DFT results

We ran r2SCAN meta-GGA on Al$_4$CaO$_7$ [C2/c] and found that its elastic shear modulus is 48.8 GPa, its elastic modulus (E) is 129 GPa, its transverse contraction ratio is 0.33, its mass per unit volume is 2.90 g/cm3, its bulk modulus under hydrostatic loading is 123 GPa and its A^U is 0.86. When it is measured, the Poisson's ratio is 0.25 (monoclinic), the density is 2.86 g/cm³ (monoclinic) and the bulk modulus is 123 GPa (single crystal, high-pressure synchrotron single-crystal X-ray diffraction).
We ran r2SCAN+rVV10 on LiUO2(PO4)·4H2O [P4/n] and found that its energy separation ΔE to the next valence band is 0.00 eV.
We ran r2SCAN+U on O$_4$Ti$_3$ [Fmm2] and found that its VB1–VB2 splitting in the spin channel of the VBM is 0.18 eV.
When KMg$_4$Mn$_6$O$_{15}$ [Im$\bar{3}$m] is calculated with r2SCAN+U, the ε$_2$^inter(0.5 eV) is 16, the ε$_2$^inter(0.75 eV) is 4.0, the ε$_2$^inter(1 eV) is 2.1, the ε$_2$^inter(1.25 eV) is 1.4, the ε$_2$^inter(1.5 eV) is 1.1 and the ε$_2$^inter(2 eV) is 0.68.
We ran r2SCAN meta-GGA on InLa$_6$Zn [I4/mmm] and found that its number of 5s electrons per indium atom in filled states is 1.2, its normalized first moment of the occupied In 5s projected density of states about E$_F$ is -5.47 eV, its number of 5p electrons per indium atom in filled states is 2.1 and its normalized first moment of the occupied In 5p projected density of states about E$_F$ is -1.44 eV.
We ran r2SCAN meta-GGA on NiPdSb [P4/nmm] and found that its width of the photon-energy range with hyperbolic dispersion is 0.00 eV and its average interband dielectric loss factor ε″ over the 800–2500 nm band is 31.
When NiH3IO6·6H2O [Pc] is calculated with r2SCAN+rVV10, the electron DOS mass m$_{de}$ is 0.77 m_e, the effective DOS N$_c$ (T = 300 K) is 1.7e+19 cm^-3, the E(next same-spin CB) − E(lowest CB) is 0.43 eV, the exchange splitting between the conduction band minima of the two spin channels is 0.01 eV, the hole effective mass m$_h$* is 49 m_e and the m$_{dh}$* is 14 m_e.
When CrO$_7$P$_2$Zn [P2$_1$/c] is calculated with r2SCAN+U, the avg. Bader charge (Zn) is 1.45 e, the avg. Bader charge (Cr) is 1.57 e, the avg. Bader charge (P) is 3.89 e and the avg. Bader charge (O) is -1.54 e.
When RbMgCoCl5 [C2/c] is calculated with HSE06 hybrid DFT, the largest sphere-integrated Co moment magnitude is 2.61 μB.
We ran r2SCAN meta-GGA on Ag$_5$As [Amm2] and found that its volume is 17.7 Å3/atom.
When Br$_2$Cu$_2$ITl [P2$_1$/m] is calculated with r2SCAN+rVV10, the bulk modulus K is 21 GPa.
When La$_3$Cr$_2$CmV$_2$O$_{12}$ [Pmm2] is calculated with r2SCAN+U, the size of the V NMR quadrupolar coupling C$_Q$ is 9.34 MHz and the highest pure quadrupole resonance frequency of vanadium is 1.94 MHz.
We ran r2SCAN meta-GGA on Li$_2$MnS$_4$Sn [Pc] and found that its VB1–VB2 splitting in the spin channel of the VBM is 0.00 eV.
When Ge$_2$In$_4$Sr$_3$ [C2/m] is calculated with r2SCAN meta-GGA, the second-order elastic constant C$_{11}$ is 72.0 GPa, the second-order elastic constant C$_{12}$ is 31.5 GPa, the second-order elastic constant C$_{13}$ is 10.5 GPa, the second-order elastic constant C$_{22}$ is 84.4 GPa, the second-order elastic constant C$_{23}$ is 26.1 GPa and the second-order elastic constant C$_{33}$ is 89.3 GPa.
We ran r2SCAN+rVV10 on GeIr$_2$Se$_5$ [P2/m] and found that its number of 4s electrons per germanium atom in filled states is 1.4, its centre of gravity of the occupied Ge 4s states with respect to the top of the valence band is -8.82 eV, its number of 4p electrons per germanium atom in filled states is 2.3, its number of 5d electrons per iridium atom in filled states is 7.7, its centre of gravity of the occupied Ir 5d states with respect to the top of the valence band is -3.04 eV and its number of 4p electrons per selenium atom in filled states is 4.2.
When C$_{30}$H$_{14}$F$_{10}$ [P$\bar{1}$] is calculated with r2SCAN+rVV10, the computed E$_g$ (direct) is 1.52 eV.